| Formula | Symmetry | measured | Theory | Static εr |
|---|---|---|---|---|
| BaZnP2O7 | P-1 | - | hybrid DFT (HSE06) | 9.1 |
| BaLa2ZnO5 | I4/mcm | static permittivity 20.3 (polycrystal, microwave dielectric measurement) | PBE+D3 | 34.0 |
| rhombohedral Sb2Te3 | - | static permittivity 36.5 (trigonal, along c) | r2SCAN+D4 | 154.0 |
| CaFeSi2O6 | C2/c | static permittivity 8.99 (hedenbergite, diopside type) | revPBE+D3 | 35.8 |
| BaTi4O9 | Pmmn | static permittivity 38 (ceramic, at 4.0 GHz) | revPBE+D3 | 55.6 |
| Cs2W3O9(TeO3) | P6_3 | - | BLYP | 21.8 |
| Bi12GeO20 | I23 | static permittivity 38.6 (for longitudinal-wave transducer element) | hybrid DFT (HSE06) | 44.4 |
| BaFeF4 | Cmc2_1 | - | r2SCAN, with HSE06's ε∞ | 10.5 |
| rock-salt AgBr | - | static permittivity 12.5 (298 K) | HSEsol | 13.0 |
| Ba(N3)2 | P2_1/m | static permittivity 7.7 | DFT (r2SCAN) | 6.9 |
| pyrite FeS2 | - | static permittivity 24.11 | r2SCAN0 | 8.4 |
| scheelite-type PbWO4 | I4_1/a | static permittivity 21.4 (ceramic, microwave frequency) | r2SCANh | 24.9 |